- chalcopyrite AgGaTe₂: HSEsol volume 29.7 Å³ per atom [expt.: volume 29.51 Å³/atom (diffraction)]
- S1 Te2 Y3 (space group P3̄m1, trigonal): vdW-DF-cx volume 25.7 Å³ per atom
- intermetallic Hf₃Ir (space group I4̄2m, tetragonal): r²SCAN volume 20.1 Å³ per atom
- Ca1 O4 S1 (space group P6₂22, hexagonal): r²SCAN volume 14.7 Å³ per atom [expt.: volume 14.72 Å³/atom (diffraction)]
- intermetallic Fe₈Zn (space group I4/mmm, tetragonal): r²SCAN volume 11.9 Å³ per atom
- LaPd₂Si (lanthanum palladium silicide) (space group Pnma, orthorhombic): r²SCAN volume 19.3 Å³ per atom
- intermetallic Ba₃Au₂Sn₃ (space group Cmcm, orthorhombic): PBEsol volume 30.1 Å³ per atom
- CsHoCdTe₃ (cesium holmium cadmium telluride) (space group Cmcm, orthorhombic): r²SCAN+rVV10 volume 36.6 Å³ per atom [expt.: volume 36.72 Å³/atom (293 K, diffraction)]
- cubic CdSe (space group F4̄3m, cubic): r²SCAN volume 28.8 Å³ per atom [expt.: CdSe (P63mc): volume 28.05 Å³/atom (diffraction)]
- antiperovskite Ni₃InN: r²SCAN volume 11.3 Å³ per atom
- Ag2HgGeSe4 (space group I-42m): r²SCAN+rVV10 volume 26.1 Å³ per atom
- zinc-blende BeS (space group F-43m): r²SCAN volume 14.5 Å³ per atom
- Bi₂RuO₆ (bismuth ruthenium oxide) (space group P4₂/mnm, tetragonal): r²SCAN volume 13.8 Å³ per atom
- Ti₅O₂ (titanium oxide) (space group C2/m, monoclinic): r²SCAN+rVV10 volume 12.8 Å³ per atom
- rocksalt YN: r²SCAN volume 14.7 Å³ per atom [expt.: volume 14.65 Å³/atom (diffraction)]
- intermetallic K₂BaMg₂Pb₅ (space group Immm, orthorhombic): r²SCAN volume 34.8 Å³ per atom
- BaYCuTe3 (space group Cmcm): r²SCAN+rVV10 volume 30.9 Å³ per atom [expt.: volume 30.44 Å³/atom (diffraction)]
- intermetallic Sc₂In₃ (space group P4/m, tetragonal): PBEsol volume 21.9 Å³ per atom
- Sc₂WC₂ (scandium tungsten carbide) (space group C2/c, monoclinic): r²SCAN volume 14.0 Å³ per atom
- CaCo2Ga3 (space group Cmcm): r²SCAN volume 16.4 Å³ per atom
- BiSbTeSe2 (space group R3m): r²SCAN+rVV10 volume 30.0 Å³ per atom
- intermetallic Rh₃Sn (space group P6₃/mmc, hexagonal): r²SCAN volume 15.1 Å³ per atom
- intermetallic CrCo₆Ga₅ (space group Cmmm, orthorhombic): r²SCAN volume 11.7 Å³ per atom
- In2BiSe (space group P21/c): r²SCAN+rVV10 volume 32.3 Å³ per atom
- NbVCr (space group Imma): r²SCAN volume 14.4 Å³ per atom
- CaW₂O₆ (calcium tungsten oxide) (space group Pnma, orthorhombic), spin polarisation off: r²SCANh volume 12.5 Å³ per atom
- YVO2(SeO3)2 (space group P21/c): HSE06 volume 16.6 Å³ per atom [expt.: YVO2(SeO3)2 (Aem2): volume 12.89 Å³/atom (298 K, diffraction)]
- AgCrO₄ (silver chromium oxide) (space group P1̄, triclinic): r²SCANh volume 14.1 Å³ per atom
- HfTe₄ (hafnium telluride) (space group P4/mcc, tetragonal): r²SCAN volume 32.4 Å³ per atom
- Sr₂W₂N₅ (strontium tungsten nitride) (space group C2/m, monoclinic): HSE06 volume 15.5 Å³ per atom
- Cu₂MgSnSe₄ (copper magnesium tin selenide) (space group I4̄, tetragonal): r²SCAN volume 24.0 Å³ per atom
- O4 Si1 Th1 (space group I4₁/amd, tetragonal): r²SCAN+rVV10 volume 13.4 Å³ per atom [expt.: volume 13.43 Å³/atom (diffraction)]